First-principles data

strontium peroxide (#139), under 4 GPa pressure by GGA-PBEsol -> V/N 13.1 Å^3/atom [observed: SrO2 (I4/mmm) at ambient pressure: volume 13.76 Å³/atom (diffraction)]
La2FeAlO6 (P4/mmm) by PBE+U -> magnetic moment 0.49 μB/atom
rock-salt AlAs (Fm-3m) by r²SCAN -> compression modulus 90 GPa [observed: AlAs (zincblende, F-43m): bulk modulus 77 GPa]
Sr2RuNbO6 (I4/m) by GGA-PBE -> V/N 12.8 Å^3/atom
Mo1 S2 Te2 W1, two-dimensional crystal by HSE06@PBE -> calculated energy gap 1.67 eV
Au3 Bi1 In1 (#10) by GGA-PBEsol -> shortest Au–neighbor distance in the first coordination shell 2.726 Å, longest Au–X distance (X = first-shell neighbor) 3.566 Å
K1 Mg1 Sb1 (#129) by PBEsol+D3(BJ) -> m_e* 0.25 m₀
Ni4 O5 Zn1 (#71), -1.5% isotropic strain within the (001) plane by PET-OMat-S (machine-learned potential) -> V/N 9.4 Å^3/atom
Ag1 Au1 Cu1 (#107), under 16 GPa pressure by PBE+rVV10L -> calculated energy gap 0.00 eV
Hf1 S8 Sn3 (#166) by GGA-PBE -> calculated direct gap E_g,dir 0.805 eV
PtGe (F-43m) by SevenNet-0 (machine-learned potential) -> V/N 22.2 Å^3/atom [observed: PtGe (Pnma): volume 16.08 Å³/atom (diffraction)]
Ga3 La1 Pd2 (#191), +2.4% isotropic strain within the (10-10) plane by GGA-PBEsol -> V/N 18.4 Å^3/atom [observed: unstrained Ga3 La1 Pd2 (P6/mmm): volume 18.29 Å³/atom (diffraction)]
Ir2Cu (I4/mcm), -1% biaxial strain in the (001) plane by GGA-PBE -> density of states within about 0.2 eV of the Fermi energy 1.463 states/eV per atom
Ge1 Si2 Sn1 (#156), +0.8% isotropic strain within the (11-20) plane by rSCAN -> density of states within about 0.2 eV of the Fermi energy 0.178 states/eV per atom
Cd1 O6 Pb1 S2 (#6) by GGA-PBEsol -> V/N 13.5 Å^3/atom
cristobalite-type boron phosphate, -0.5% [110] uniaxial strain by r²SCAN -> min. optical phonon freq. at Γ (imag. as negative) 239.2 1/cm, relative permittivity ε_r (electronic contribution, averaged over directions) 2.534, polarization-averaged long-wavelength refractive index 1.592 [observed: unstrained BPO4 (high-cristobalite type, I-4): refractive index 1.597 (at 589 nm, mean index); unstrained BPO4 (tetragonal I-4): electronic permittivity 2.7 (single crystal, in the basal plane, 300 K, FTIR reflectivity)]
Ag3 Au1 (#194) by EAM (force field) -> V/N 16.9 Å^3/atom
GePb2C3 (P3m1) by GGA-PBE (remark: doubtful: it includes the strain energy of another functional's geometry) -> formation energy from the elements 1.04 eV/atom
AuInSn (Amm2), +1% uniaxial strain along [001] by GGA-PBEsol -> density of states within about 0.4 eV of the Fermi energy 0.376 states/eV per atom, energy relative to the unstrained structure 0.243 meV atom⁻¹, uniaxial normal stress (compression negative) 0.551 GPa
Ga3TeSeS, sheet, +0.75% biaxial strain in its plane by GGA-PBE -> ionization potential 5.38 eV
Ga3 In1 S1 Se3 (#156), +1% isotropic strain within the (0001) plane by r2SCAN+D3(BJ) -> hole effective mass (harmonic mean over directions) 0.307 m₀, energy relative to the unstrained structure 1.690 meV atom⁻¹, ⟨σ_∥⟩ (tension positive) 1.125 GPa
As2 Cd1 Ga2 (#65) by r2SCAN+rVV10 -> density of states within about 0.2 eV of the Fermi energy 0.360 states/eV per atom
C4 Co4 Tm1 (#86) by GGA-PBE -> V/N 9.8 Å^3/atom
Ni1 Rh1 (#166) by GGA-PBEsol -> V/N 12.2 Å^3/atom
Ge1 O4 Si1 (#109), +0.75% [001] uniaxial strain by GLLB-SC -> calculated energy gap 5.18 eV
Ge6 Si5 Sn1 (#156) by PET-OMat-S (machine-learned potential) -> formation energy from the elements 0.06 eV/atom
rhombohedral perovskite lanthanum aluminate by LAK (remark: doubtful: it includes the strain energy of another functional's geometry) -> formation energy from the elements -3.66 eV/atom [observed: formation enthalpy -1801.6 kJ/mol (perovskite, 298 K)]
O6 Ru1 Sn1 Sr2 (#123) by rVV10 -> density of states within about 0.2 eV of the Fermi energy 0.288 states/eV per atom, spin polarisation near the Fermi level -71.38 %, maximum local spin moment 1.417 μB
C1 N1 Zr2 (#123), +3% isotropic strain within the (100) plane by GGA-PBE -> density of states within about 0.2 eV of the Fermi energy 0.270 states/eV per atom, average Fermi velocity 7.745 10⁵ m/s, energy relative to the unstrained structure 34.61 meV atom⁻¹, ⟨σ_∥⟩ (tension positive) 13.89 GPa
Y3InGa3AlN8 (Pm), +3% uniaxial strain along [001] by GGA-PBE -> V/N 14.6 Å^3/atom
half-Heusler GdPtBi by GGA-PBEsol -> lattice constant a 6.686 Å, volumetric mass density 12.48 g/cc, mean nearest-neighbor separation 2.895 Å [observed: a = 6.68 Å (single crystal, X-ray diffraction)]
Mn1 Ni2 (#139) by LAK (remark: not the ground state; doubtful) -> magnetic moment 1.57 μB/atom